{"formula": "LuS4Te2Y3", "sg": "P-1", "case": "P-1 ordering, 43% unlike pairs", "xc": "PET-OMAD-S+D3(BJ) (machine-learned potential)", "B_0 [GPa]": 47}
{"formula": "MgNbNi2", "sg": "Fm-3m", "xc": "PBEsol", "remark": "without LO-TO splitting", "highest-frequency Γ mode without LO–TO splitting [cm^-1]": 325}
{"formula": "Gd2CuO4 (gadolinium copper oxide)", "sg": "I4/mmm", "xc": "optB86b-vdW+U+SOC", "average DOS within approximately ±0.2 eV of the Fermi level [states/eV per atom]": 0.100, "max. atomic spin moment m_s [Bohr magnetons]": 6.798, "max. abs. orbital moment on a single atom [Bohr magnetons]": 0.009}
{"formula": "Mg4PdCu2", "sg": "R-3m", "xc": "PBEsol", "average DOS within approximately ±0.2 eV of the Fermi level [states/eV per atom]": 0.366, "Voigt–Reuss–Hill shear modulus [GPa]": 29.31, "Young's modulus (Voigt–Reuss–Hill average) [GPa]": 76.62, "elastic tensor component C11 [GPa]": 109.6, "elastic tensor component C12 [GPa]": 59.75, "elastic tensor component C13 [GPa]": 40.75}
{"formula": "TiNi2Si6", "sg": "Immm", "xc": "MACE-MPA-0 (machine-learned potential)", "V/N [A^3/atom]": 14.1}
{"formula": "Mn-Al-Sn compound Mn3Al2Sn", "sg": "Cmmm", "xc": "HSE06", "net magnetic moment μ [μ_B/atom]": 1.63}
{"formula": "C3GeSi3", "sg": "R3m", "xc": "PBEsol", "average DOS within approximately ±0.4 eV of the Fermi level [states/eV per atom]": 0.198}
{"formula": "Al2AsGaInP2Sb", "sg": "Cm", "case": "(010) in-plane biaxial strain of -1%", "xc": "PBE0", "calculated minimum direct band gap [eV]": 1.358}
{"formula": "Mn-Cu-Al compound MnCu5Al", "sg": "P4/mmm", "xc": "r2SCAN", "remark": "not the ground state", "average DOS within approximately ±0.4 eV of the Fermi level [states/eV per atom]": 0.384, "Voigt–Reuss–Hill shear modulus [GPa]": 28.60, "Young's modulus (Voigt–Reuss–Hill average) [GPa]": 79.39, "highest Gamma-point phonon wavenumber of the calculated cell [cm^-1]": 327.6, "max. atomic spin moment m_s [Bohr magnetons]": 4.036, "Poisson's ratio from the Hill-averaged bulk and shear moduli": 0.388}
{"formula": "As5P3", "sg": "P1", "case": "P1 ordering, 75% unlike pairs", "xc": "PET-OMAD-S+D3(BJ) (machine-learned potential)", "ΔE_f [eV/atom]": 0.07}
{"formula": "SSe5Zr2", "sg": "Pm", "xc": "GAM", "remark": "doubtful: it includes the strain energy of another functional's geometry", "ΔE_f [eV/atom]": -0.69}
{"formula": "Mg2KAlTe4", "sg": "I-42m", "xc": "r2SCAN", "electron effective mass m* [m0]": 0.22}
{"formula": "Mo-Ni compound Mo2Ni7", "sg": "C2/m", "xc": "EAM (force field)", "remark": "doubtful: it relaxed to a cell whose proportions differ from the given one's by over 8%", "V/N [A^3/atom]": 12.2}
{"formula": "C2H4O2SSe", "sg": "Pc", "case": "under uniaxial strain of -2% in the [010] direction", "xc": "HSE06+D3", "electron effective mass m* [m0]": 1.11}
{"formula": "CsCrSO6", "sg": "P312", "xc": "HSE06", "net magnetic moment μ [μ_B/atom]": 0.11}
{"formula": "Ir-Ni-Cu-Al compound IrNi4CuAl4", "sg": "Cm", "case": "(100) in-plane biaxial strain of +3%", "xc": "PET-OMat-S (machine-learned potential)", "strain energy per atom [meV per atom]": 14.40, "mean in-plane normal stress in the tension-positive convention [GPa]": 5.953}
{"formula": "CaMnO2 (calcium manganese oxide)", "sg": "P4/mmm", "case": "at the lattice parameters of CaFeO2", "xc": "optB88-vdW", "average DOS within approximately ±0.2 eV of the Fermi level [states/eV per atom]": 0.342, "mean Fermi velocity ⟨v_F⟩ [10⁵ m/s]": 2.779, "spin polarization near the Fermi level [%]": -44.79, "max. atomic spin moment m_s [Bohr magnetons]": 3.123}
{"formula": "Pt3Cu4", "sg": "R3m", "case": "at 3 GPa", "xc": "LDA", "average DOS within approximately ±0.2 eV of the Fermi level [states/eV per atom]": 0.497}
{"formula": "NbTe2 (niobium telluride)", "sg": "P6_3/mmc", "xc": "r2SCAN", "average DOS within approximately ±0.4 eV of the Fermi level [states/eV per atom]": 0.642}
{"formula": "In2AlP2As", "sg": "P3m1", "case": "-1.6% biaxial strain in the (0001) plane", "xc": "LAK", "harmonic mean of the directional hole effective masses [m0]": 0.278}
{"formula": "monoclinic L-histidine (C6H9N3O2)", "xc": "HSE12s", "calculated minimum direct band gap [eV]": 5.574, "harmonic mean of the directional hole effective masses [m0]": 3.045}
{"formula": "fcc Ar", "sg": "Fm-3m", "case": "+1.6% biaxial strain in the (111) plane", "xc": "rVV10", "calculated VBM–CBM gap [eV]": 8.25, "measured": "unstrained Ar (Fm-3m): band gap = 14.16 eV (limit of the j=3/2 exciton series)"}
{"formula": "ScFeC2 (scandium iron carbide)", "sg": "Amm2", "case": "(001) in-plane biaxial strain of -0.8%", "xc": "HISS", "calculated VBM–CBM gap [eV]": 0.00}
{"formula": "Mg6Rh2Pt", "sg": "P-3m1", "xc": "SOGGA11", "V/N [A^3/atom]": 17.6}